ordered Ga<sub>0.5</sub>Al<sub>0.5</sub>As (Cm, #8) was studied in DFT-PBEsol, where its average volume per atom equals 22.8 Å3/atom.

Within PET-OMAD-S (machine-learned potential), 2H-CuGaO<sub>2</sub> is found to have an average volume per atom of 10.9 Å3/atom. As measured, CuGaO2 (R-3m) has a volume of 11.32 Å³/atom (diffraction).